| compound | symmetry | system | method | remark | result | measured |
|---|---|---|---|---|---|---|
| CdMg2Se4Sn | C2/m | +0.75% biaxial strain in the (010) plane | DFT-PBEsol | - | energy relative to the unstrained cell 0.816 meV/atom; mean in-plane stress, positive in tension 0.832 GPa | - |
| MoB | I41/amd | - | PBEsol+DMFT | - | largest lasting moment of a d shell in the paramagnet 0.037 μB; largest instantaneous moment of a d shell 1.716 μB; mass enhancement of the quasiparticles 1.079 | - |
| Se8Ta2VW | P3m1 | on the lattice of Ta2WVS8 | r²SCAN+rVV10 | - | mean distance to the nearest neighbour 2.516 Å; mean distance from the Se site to its 3 nearest neighbours 2.516 Å | - |
| Mn6SiGeC2 | I-42m | - | r²SCAN+rVV10 | - | volume 11.4 Å³/atom | - |
| Ba2Cd2Cu2Te5 | P1 | at 1 GPa | DFT-HSE06 | - | calculated band gap 1.60 eV | - |
| C14H4Br6N4 | P-1 | - | r²SCAN+D3(BJ) | doubtful | electron effective mass 4.74 m_e | - |
| Ni2RhAl3 | P3m1 | - | RPA@PBEsol | doubtful: it includes the strain energy of another functional's geometry | formation energy -0.30 eV/atom | - |
| Br4CuIn | I-4 | - | AM05 | doubtful | hole mass (harmonic mean over directions) 3.244 m_e | - |
| MnSiN2 | P63/mmc | - | SevenNet-l3i5 (machine-learned potential) | not the ground state; doubtful: it relaxed to a cell whose proportions differ from the given one's by over 8% | volume 11.1 Å³/atom | MnSiN2 (Pna21): volume = 10.89 Å³/atom (diffraction) |
| AlB2Ga2P5 | R3m | - | PET-OMAD-S (machine-learned potential) | without LO-TO splitting | highest zone-center phonon 738 cm-1 | - |
| C10H8As3O6Ta | C2 | - | rVV10 | - | lowest optical phonon at the zone centre (negative if imaginary) -114.2 cm⁻¹ | - |
| AsInO3 | Pnma | - | GAM | - | electron effective mass 0.95 m_e | - |
| Ba2TiSTe2Se | Immm | on the lattice of Ba2ZrSTe2Se | DFT-PBEsol | - | calculated band gap 0.00 eV | - |
| Ta3N5 | Cmcm | -1.5% uniaxial strain along [001] | DFT-r2SCAN | - | volume 12.7 Å³/atom | unstrained Ta3N5 (Cmcm): volume = 12.73 Å³/atom (diffraction) |
| In3Se4 | R-3m | at 1 GPa | DFT-r2SCAN | - | calculated band gap 0.00 eV | In3Se4 (phase not stated): optical gap = 0.55 eV (approximate, self-doped n-type) |
| MnTe | P63/mmc | -1% biaxial strain in the (0001) plane | DFT-PBEsol | - | mean Fermi velocity 3.086 10⁵ m/s; largest spin moment on one atom 3.713 μB; energy relative to the unstrained cell 1.091 meV/atom; mean in-plane stress, positive in tension -0.752 GPa | unstrained MnTe (NiAs type, P63/mmc): ordered moment = 5 μB (for Mn) |
| GeNbNi | Pnma | +1% biaxial strain in the (001) plane | PET-MAD-S 1.6 (machine-learned potential) | - | energy relative to the unstrained cell 2.492 meV/atom; mean in-plane stress, positive in tension 2.777 GPa | - |
| GeIn2O5Sn | P3m1 | - | r²SCAN+rVV10 | - | median energy of the optical transitions 3.531 eV | - |
| CMo2Zn | R-3m | - | DFT-r2SCAN | - | density 8.412 g/cm³; mean distance to the nearest neighbour 2.272 Å; lattice constant a 3.031 Å; lattice constant c 20.05 Å; mean distance from the Mo site to its 3 nearest neighbours 2.096 Å | - |
| ScHfCoZn | P4mm | spins ferromagnetic | vdW-DF-cx | doubtful: it includes the strain energy of another functional's geometry | formation energy -0.35 eV/atom | - |
| MnPt5 | Amm2 | - | PET-OMat-S (machine-learned potential) | - | bulk modulus 173 GPa | - |
| Ga2HfPd9 | P4/mmm | - | DFT-PBEsol | without LO-TO splitting | highest zone-center phonon 223 cm-1 | - |
| CoFe2Ni3 | P2/m | - | DFT-HSE06 | - | calculated band gap 0.00 eV | - |
| MgCdCoAs2O8 | P1 | -0.8% biaxial strain in the (001) plane | MACE-MPA-0 (machine-learned potential) | - | energy relative to the unstrained cell 0.762 meV/atom; mean in-plane stress, positive in tension -1.121 GPa | - |
| IO6ScSn | P312 | - | DFT-r2SCAN | doubtful: two programs disagree under PBEsol | formation energy -1.67 eV/atom | - |
| CuInSnTe4 | Imma | - | MACE-MPA-0 (machine-learned potential) | - | bulk modulus 44 GPa | - |
| Ga3SbSe4Te2 | Cm | -0.8% uniaxial strain along [100] | evGW0@r²SCAN | - | calculated band gap 1.47 eV | - |
| CdS | P63mc | started as P63mc | DFT-r2SCAN | doubtful: it includes the strain energy of another functional's geometry | energy relative to the P3m1 structure -1.02 meV/atom | - |
| Pd3Sc2Si4Zn | P-4m2 | - | MACE-MPA-0 (machine-learned potential) | - | elastic constant C44 34.74 GPa; Poisson's ratio (Hill average) 0.384; longitudinal speed of sound in a polycrystal 5.349 km/s; transverse speed of sound in a polycrystal 2.321 km/s; elastic Debye temperature 307.7 K | - |
| Co10Ta5V | Immm | -1.5% biaxial strain in the (001) plane | DFT-r2SCAN | doubtful: it relaxed to a cell whose proportions differ from the given one's by over 8% | density of states within about 0.4 eV of the Fermi level 0.565 states/eV per atom; spin polarisation near the Fermi level 36.93 %; largest spin moment on one atom 1.572 μB; energy relative to the unstrained cell 6.866 meV/atom; mean in-plane stress, positive in tension -5.819 GPa | - |
| CuO2Sr | Cmcm | - | DFT-PBEsol | - | calculated band gap 0.00 eV | band gap = 1.42 eV (single crystal, 300 K, polarized absorption) |
| CrCo2PtN | P4/mmm | - | DFT-PBEsol | - | magnetic moment 0.78 μB/atom | - |